Simulation summary

At the r2SCAN+D3(BJ) level, Cu2TeBr6 in R-3 (+1.2% uniaxial strain along [1-100]) shows a cell volume per atom of 28.1 Å³ per atom.

At the PET-MAD-S 1.6 (machine-learned potential) level, RaAlO6I in P312 shows a cell volume per atom of 14.9 Å³ per atom.

According to vdW-DF-cx, rock-salt CdO has a cell volume per atom of 13.0 Å³ per atom. Experimentally, CdO (Fm-3m) has a volume of 12.94 Å³/atom (diffraction).

At the OFR2 level, A15 Nb3Ge in Pm-3n (-1.5% uniaxial strain along [001]) shows a cell volume per atom of 16.7 Å³ per atom. Measurements on unstrained Nb3Ge (Pm-3n) find a volume of 17.25 Å³/atom (diffraction).

According to HSE12, SrMgCuGa in R3m has a cell volume per atom of 25.2 Å³ per atom.

At the SG4 level, GaIn4As3P2 in R3m shows a cell volume per atom of 25.9 Å³ per atom.

According to PET-OMAD-S (machine-learned potential), BeZn3S4 in I-42m has a cell volume per atom of 17.8 Å³ per atom.

At the mBEEF level, scheelite-type YVO4 in I4_1/a shows a cell volume per atom of 12.0 Å³ per atom. Measurements on YVO4 (I41/amd) find a volume of 13.28 Å³/atom (diffraction).